DFT results

crystal	space group	system	functional	average volume per atom [Å^3/atom]	experiment
1T-TiS2	P-3m1, no. 164	-	r2SCAN+rVV10	19.2	volume 18.96 Å³/atom (diffraction)
Zr3N2	R-3m, no. 166	at 4.5 GPa	HISS	14.0	-
LaInC	P4/nmm, no. 129	-	r2SCAN+rVV10	24.0	-
NiCu2Sn2	P-6m2, no. 187	-	DFT (r2SCAN)	16.2	-
Sc2IrCu	Fm-3m, no. 225	-	DFT (r2SCAN)	16.8	-
MgPt4AgSb	P4/mmm	-	MS-B86bl	17.0	-
Ti4Mo3Pt	Pmmm	-	AM05	15.1	-
NaZr2BiTe2	R-3m, no. 166	at 3 GPa	DFT-PBEsol	25.8	-